r²SCAN run on Ca2MgY (P4mm) finished: room-temperature resistivity = 43.7 μΩ cm
DD-r2SCANH run on Mg5ZnO6 (P-6m2) finished: calculated minimum direct band gap = 6.207 eV
GGA-PBEsol run on MoWO5 (I4mm) finished: D_calc = 4.867 g/cc, mean nearest-neighbour distance = 1.864 Å, lattice parameter along the a axis = 5.212 Å, unit-cell parameter c = 9.036 Å, mean bond length between the Mo site and its 5 nearest neighbours = 1.888 Å
GGA-PBEsol run on Cs4AuCuAs2 (C2/m) finished: bulk modulus = 18 GPa
GGA-PBEsol run on BiSb3Si2O10 (P1) finished: conduction-band effective mass = 0.40 m_0
MACE-MPA-0 (machine-learned potential) run on NbPtCu4 (F-43m) finished: frequency of the lowest Γ-point optical mode (negative values denote imaginary frequencies) = 88.22 cm-1
HSE06 run on CoCd2O3 (Cc) (remark: not the ground state) finished: magnetic moment = 0.50 Bohr magnetons per atom
LDA run on L12 Fe3Pt (Pm-3m), under biaxial strain of +1.5% in the (111) plane finished: magnetic moment = 2.01 Bohr magnetons per atom; vs measured: unstrained Fe3Pt (Cu3Au (L1_2) type, ordered, Pm-3m): saturation moment per atom = 2.2 μB (extrapolated to 0 K, magnetization)
GGA-PBEsol run on BiSeO (I4/mmm) (remark: without LO-TO splitting) finished: top zone-centre optical mode = 390 cm-1
r²SCAN run on Ca4Au4Bi3As (Imm2) finished: volume per atom = 25.6 Å3/atom
LDA run on GaAlS3 (R3c) finished: volume per atom = 17.1 Å3/atom
HSE06 run on MoPt3 (I4/mmm) finished: volume per atom = 15.0 Å3/atom
PBEsol+SOC run on NbGa3 (I4/mmm), -0.8% uniaxial deformation along [001] finished: electronic density of states near the Fermi level (within about 0.2 eV) = 0.156 states/eV per atom, Fermi velocity averaged over the Fermi surface = 3.344 10⁵ m/s
r²SCAN run on TiTa4 (R-3m), -1.2% biaxial strain in the (0001) plane finished: frequency of the lowest Γ-point optical mode (negative values denote imaginary frequencies) = 89.72 cm-1
HSE06 run on Ni4PtAl5 (P4/mmm) finished: frequency of the lowest Γ-point optical mode (negative values denote imaginary frequencies) = 69.36 cm-1
HSEsol run on AlB2-type YB2 (P6/mmm) finished: electronic density of states near the Fermi level (within about 0.4 eV) = 0.246 states/eV per atom
HSE06 run on YGaAl2N4 (Pmm2), +3.6% uniaxial deformation along [010] finished: frequency of the lowest Γ-point optical mode (negative values denote imaginary frequencies) = 139.7 cm-1
PET-OMAD-S (machine-learned potential) run on In4NP2As (Amm2) finished: frequency of the lowest Γ-point optical mode (negative values denote imaginary frequencies) = 34.25 cm-1
HSE06 run on Li2BaMg2Ge2 (R-3m) finished: volume per atom = 22.8 Å3/atom; vs measured: volume = 22.88 Å³/atom (298 K, diffraction)
PET-OMat-S (machine-learned potential) run on BaNiZnAl2 (I4mm) finished: frequency of the lowest Γ-point optical mode (negative values denote imaginary frequencies) = 96.71 cm-1
rVV10 run on HfVS2Te2 (P-3m1) finished: magnetic moment = 0.22 Bohr magnetons per atom
optB88-vdW run on ordered HfSi0.5Ge0.5 (Amm2) finished: formation energy = -0.62 eV/atom
rVV10 run on L12 FeCu3 (Pm-3m) (remark: not the ground state) finished: magnetic moment = 0.65 Bohr magnetons per atom
GGA-PBEsol run on TiNi2Si2 (P4/mbm) finished: frequency of the lowest Γ-point optical mode (negative values denote imaginary frequencies) = 81.18 cm-1
GGA-PBEsol run on Hf3NbN4 (Pmmm) finished: frequency of the lowest Γ-point optical mode (negative values denote imaginary frequencies) = 116.3 cm-1
r²SCAN run on D03 Mn3Si finished: electronic density of states near the Fermi level (within about 0.2 eV) = 0.438 states/eV per atom, Fermi velocity averaged over the Fermi surface = 2.921 10⁵ m/s, spin polarization P close to the Fermi level = -90.60 %
r²SCAN run on AgInSe2 (P3m1) finished: volume per atom = 28.4 Å3/atom; vs measured: AgInSe2 (I-42d): volume = 27.27 Å³/atom (diffraction)
MACE-MPA-0 (machine-learned potential) run on Cr2MoVN4 (P3m1), (0001)-plane biaxial strain: +2.4%, cell clamped out of plane (remark: without LO-TO splitting) finished: top zone-centre optical mode = 519 cm-1
r2SCAN+D3(BJ) run on ZrSSe (P-3m1) finished: D_calc = 4.643 g/cc, mean nearest-neighbour distance = 2.604 Å, lattice parameter along the a axis = 3.728 Å, unit-cell parameter c = 12.02 Å, mean bond length between the Zr site and its 6 nearest neighbours = 2.626 Å
r2SCANh run on Li3BrICl (Cc), (100)-plane biaxial strain: +1.5%, cell clamped out of plane finished: calculated minimum direct band gap = 5.593 eV
HSE06 run on NaBe4As3 (R-3m) finished: calculated minimum direct band gap = 2.324 eV
r2SCAN+SOC run on ordered Sn0.5Si2.5P4 (Pm) (remark: doubtful: the gap is so narrow that the bands may be inverted) finished: conduction-band effective mass = 0.35 m_0